tetragonal Pd3P (I-4, #82) | LDA | electronic DOS in a window of about ±0.4 eV centered on the Fermi energy 0.412 states/eV per atom
trigonal Mo4HfZrN6 (P-3m1, #164) | PBE | electronic DOS in a window of about ±0.4 eV centered on the Fermi energy 0.365 states/eV per atom
monoclinic TiZr4HfN6 (Cm, #8), biaxial ε∥ = -1.2%, (100) plane | optB88-vdW | electronic DOS in a window of about ±0.4 eV centered on the Fermi energy 0.305 states/eV per atom
monoclinic Al6N5Sb (Cm, #8) | LDA | electronic DOS in a window of about ±0.4 eV centered on the Fermi energy 0.107 states/eV per atom
monoclinic HfWS2Se2 (Pm, #6) | r²SCAN+D3(BJ) | electronic DOS in a window of about ±0.4 eV centered on the Fermi energy 0.462 states/eV per atom
monoclinic AlBSb2 (C2/m, #12) | r2SCAN | electronic DOS in a window of about ±0.4 eV centered on the Fermi energy 0.147 states/eV per atom
monoclinic Al2In4P3N3 (Cm, #8) | r2SCAN | electronic DOS in a window of about ±0.4 eV centered on the Fermi energy 0.043 states/eV per atom
Hf2Nb2Mo2C5 (Cm) | r2SCAN | electronic DOS in a window of about ±0.4 eV centered on the Fermi energy 0.335 states/eV per atom
trigonal Ga5BN4P2 (P3m1, #156) | r²SCAN+rVV10 | electronic DOS in a window of about ±0.4 eV centered on the Fermi energy 0.041 states/eV per atom
orthorhombic MoW2NbS8 (Pmm2, #25), (010)-plane biaxial strain: +3%, cell clamped out of plane | PBE+D3(BJ) | electronic DOS in a window of about ±0.4 eV centered on the Fermi energy 0.230 states/eV per atom | strain energy per atom 25.16 meV atom⁻¹ | mean in-plane normal stress in the tension-positive convention 7.473 GPa
Zr3Al3C5 (P63/mmc), -3.6% biaxial strain in the (11-20) plane | MS2 | electronic DOS in a window of about ±0.4 eV centered on the Fermi energy 0.089 states/eV per atom | strain energy per atom 48.40 meV atom⁻¹ | mean in-plane normal stress in the tension-positive convention -18.25 GPa
face-centered cubic scandium | r2SCAN | electronic DOS in a window of about ±0.4 eV centered on the Fermi energy 1.791 states/eV per atom | arithmetic mean of the Voigt and Reuss shear moduli 17.93 GPa | Hill-averaged Young's modulus 48.28 GPa | E − E_hcp 59.62 meV atom⁻¹ | Poisson's ratio from the Hill-averaged bulk and shear moduli 0.346 | longitudinal wave velocity of the polycrystalline aggregate 5.062 km/s [lab value: Sc (P63/mmc): Young's modulus = 79 GPa, Poisson's ratio = 0.279 (polycrystal, 295 K), longitudinal speed of sound = 5.57 km/s (polycrystal, transducer transit time); Sc (α, hcp, P63/mmc): shear modulus = 29.4 GPa (300 K)]
trigonal Cu2Ni4PtCo (P3m1, #156) | PBEsol | electronic DOS in a window of about ±0.4 eV centered on the Fermi energy 1.221 states/eV per atom | spin polarization near the Fermi level -61.03 % | largest atomic spin magnetic moment 1.711 μB
orthorhombic NbScB2 (Pmc21, #26) | MS2 | electronic DOS in a window of about ±0.4 eV centered on the Fermi energy 0.485 states/eV per atom
rhombohedral MnCdSSe (R3m, #160) | PBE+rVV10L | electronic DOS in a window of about ±0.4 eV centered on the Fermi energy 0.161 states/eV per atom | largest atomic spin magnetic moment 4.198 μB
SnSi3 (P3m1) | optB88-vdW | electronic DOS in a window of about ±0.4 eV centered on the Fermi energy 0.157 states/eV per atom